Calculated properties

Ag2SSe3SiZn (Cm), +2.4% (001) biaxial strain, out-of-plane dimension fixed by B3LYP → calculated smallest direct gap 2.077 eV
La2S2Te (Immm) by DFT-HSE06 → calculated smallest direct gap 3.020 eV
chalcopyrite copper gallium sulfide by DFT-PBEsol → calculated smallest direct gap 0.812 eV [expt.: band gap = 2.49 eV]
Al4B3P7 (Imm2) by PBE0-1/3 → calculated smallest direct gap 2.882 eV
BaCaO12Sr2Ti2Zr2 (R3m) by DD-RSH-CAM → calculated smallest direct gap 5.162 eV
ILi6O5P (F-43m), ε_biax = +3% in the (001) plane by GLLB-SC → calculated smallest direct gap 8.746 eV
cesium lanthanum tin oxide (CsLaSn2O6) (P4/mmm), -1.5% strain applied along the [001] axis by DFT-PBEsol → calculated smallest direct gap 1.535 eV
Al4As2GaInSb4 (Cm) by DFT-r2SCAN → calculated smallest direct gap 0.436 eV
Cd3S2Te (Cm), ε_biax = +3% in the (001) plane by PBE0-1/3 → calculated smallest direct gap 2.586 eV
MgPbSSe (R3m), +2.4% strain applied along the [0001] axis by DFT-PBEsol → calculated smallest direct gap 1.200 eV
Hg2Pb2SSe3 (P3m1) by DFT-r2SCAN → calculated smallest direct gap 0.470 eV
GeSi5 (P2/c), +2% biaxial strain in the (001) plane by DFT-HSE06 → calculated smallest direct gap 0.793 eV, hole mass (harmonic mean over directions) 0.197 m_e, energy relative to the unstrained cell 8.793 meV/atom, mean in-plane stress, positive in tension 3.356 GPa
magnesium sulfide (P42/mnm) by DD-r2SCANH → calculated smallest direct gap 5.577 eV
HgSSe4Zn4 (R3m) by M05-2X → calculated smallest direct gap 3.689 eV
AgCuIn2Te4 (I-42m) by DFT-HSE06 → calculated smallest direct gap 0.680 eV, median energy of the optical transitions 4.048 eV
Ga8Se5S3 (P3m1), at 1 GPa by PBEsol+D3 → calculated smallest direct gap 0.972 eV
rhombohedral AlBiO3, ε_biax = -1% in the (11-20) plane by PBEsol+D3 → calculated smallest direct gap 2.903 eV
MgHg4SeTe4 (Imm2) by DFT-HSE06 → calculated smallest direct gap 0.405 eV
SiCl2F3I (Cmce) by HSE06+D3 (remark: doubtful: it relaxed to a cell whose proportions differ from the given one's by over 8%) → calculated smallest direct gap 3.987 eV, hole mass (harmonic mean over directions) 1.544 m_e
SSe5Sn3 (Cm) by r2SCANh → calculated smallest direct gap 1.481 eV [expt.: SSe5Sn3 (alloy, P-3m1): optical gap = 1.41 eV (300 K, piezoreflectance)]
sodium aluminum hydride (Na2AlH5) (P4/mmm), ε_biax = +3.6% in the (110) plane by DFT-HSE06 → calculated smallest direct gap 3.104 eV, hole mass (harmonic mean over directions) 0.932 m_e, median energy of the optical transitions 8.143 eV, energy relative to the unstrained cell 4.627 meV/atom, mean in-plane stress, positive in tension 1.717 GPa
Cd2Hg2S3Se (Pm), -1.5% biaxial strain in the (010) plane by rSCAN → calculated smallest direct gap 0.445 eV
Ge2HfO8Ti (Imm2), ε_biax = +0.75% in the (001) plane by DFT-HSE06 → calculated smallest direct gap 3.450 eV, energy relative to the unstrained cell 1.319 meV/atom, mean in-plane stress, positive in tension 2.779 GPa
CdSSe5Zn5 (P3m1), -1.6% strain applied along the [11-20] axis by GLLB-SC → calculated smallest direct gap 2.112 eV
Cd3SSeTe (Imm2) by optB88-vdW → calculated smallest direct gap 0.422 eV
C8H4Cr2Se8P2 (Cmce) by DFT-HSE06 → calculated smallest direct gap 1.488 eV, hole mass (harmonic mean over directions) 0.774 m_e
Cd3Mg2S3Se2 (Imm2), -0.5% strain applied along the [001] axis by PBEsol0 → calculated smallest direct gap 2.914 eV
Ge2IrLiO6 (R3) by DFT-HSE06 → calculated smallest direct gap 2.120 eV, shear modulus (Hill average) 91.06 GPa, Young's modulus (Hill average) 236.2 GPa, elastic constant C11 353.3 GPa, elastic constant C12 135.8 GPa, elastic constant C13 119.3 GPa
thallium calcium manganese telluride (Tl2CaMn2Te4) (C2/m) by DFT-HSE06 → calculated smallest direct gap 2.427 eV, largest spin moment on one atom 4.404 μB
Pb3MoO6 (C2/m), -1% biaxial strain in the (001) plane by DFT-r2SCAN → calculated smallest direct gap 1.196 eV
O11Sc2Si4 (P-1), P = 1.5 GPa by HSE06+D3(BJ) → calculated smallest direct gap 6.018 eV
Ga4P3As (R3m) by GW (G₀W₀@r2SCAN) → calculated smallest direct gap 2.224 eV